RbBe2BO3F2 in R32, on the lattice of KBe2BO3F2; DFT-r2SCAN; computed band gap 7.2 eV; vs expt.: unstrained RbBe2BO3F2 (R32): optical gap = 7.75 eV (UV absorption edge)
CuBiNCl in R3m; DFT-HSE06; computed band gap 1.0 eV
AlFeY$_2$O$_6$ in Fm$\bar{3}$m, cubic, at p = 20 GPa; DFT-PBE; density of states within about 0.2 eV of the Fermi level 0.348 states/eV per atom; spin polarisation near the Fermi level -99.98 %; largest spin moment on one atom 0.791 μB
fluorite-type platinum dialuminide in Fm$\bar{3}$m, cubic; PET-MAD-S 1.6 (machine-learned potential) (remark: without LO-TO splitting); highest zone-center phonon frequency 286 cm-1
MgLi in P$\bar{6}$m2, hexagonal; DFT-PBEsol; computed band gap 0.0 eV
elpasolite CLLC, at p = 4 GPa; PET-OMat-S (machine-learned potential) (remark: without LO-TO splitting); highest zone-center phonon frequency 310 cm-1
ScCu2InO4 in C2/m; DFT (LDA); shear modulus (Hill average) 39.87 GPa; Young's modulus (Hill average) 109.9 GPa; Poisson's ratio (Hill average) 0.378; longitudinal speed of sound in a polycrystal 5.997 km/s; transverse speed of sound in a polycrystal 2.655 km/s
PbMg2SeTe2 in Imm2, +1% uniaxial strain along [010]; SCAN; energy relative to the unstrained cell 0.221 meV/atom; uniaxial stress, positive in tension 0.204 GPa
Ni$_4$ScLuO$_8$ in C2/m, monoclinic; DFT-PBEsol; density 6.443 g/cm³; mean distance to the nearest neighbour 1.908 Å; lattice constant a 15.55 Å; lattice constant b 3.352 Å; lattice constant c 5.809 Å; β of the conventional cell 97.22 °
wurtzite tin carbide; PET-OMat-S (machine-learned potential); shear modulus (Hill average) 90.70 GPa; Young's modulus (Hill average) 217.4 GPa; elastic constant C11 246.6 GPa; elastic constant C12 58.60 GPa; elastic constant C13 48.71 GPa; elastic constant C33 276.2 GPa
Ca2ZnN2 in I4/mmm; DFT-PBEsol; shear modulus (Hill average) 48.14 GPa; Young's modulus (Hill average) 122.1 GPa; elastic constant C11 160.1 GPa; elastic constant C12 35.37 GPa; elastic constant C13 43.87 GPa
cobalt aluminide in R$\bar{3}$m, rhombohedral; DFT-PBE (remark: doubtful); density of states within about 0.2 eV of the Fermi level 0.876 states/eV per atom; mean Fermi velocity 2.504 10⁵ m/s
NbVZn6 in P4/mmm, -1.5% biaxial strain in the (001) plane; DFT-PBE; density of states within about 0.2 eV of the Fermi level 0.434 states/eV per atom; energy relative to the unstrained cell 4.226 meV/atom; mean in-plane stress, positive in tension -3.002 GPa
Pt2InP in Pmn21, -1% uniaxial strain along [001]; DFT (LDA); density of states within about 0.2 eV of the Fermi level 0.316 states/eV per atom
TaLi$_7$O$_6$ in R3, rhombohedral, -0.75% strain applied along the [1$\bar{1}$00] axis; HSE06@PBE; computed band gap 6.4 eV
SnZrSr$_2$O$_6$ in P4mm, tetragonal; SevenNet-l3i5+D3(BJ) (machine-learned potential); formation energy -2.8 eV/atom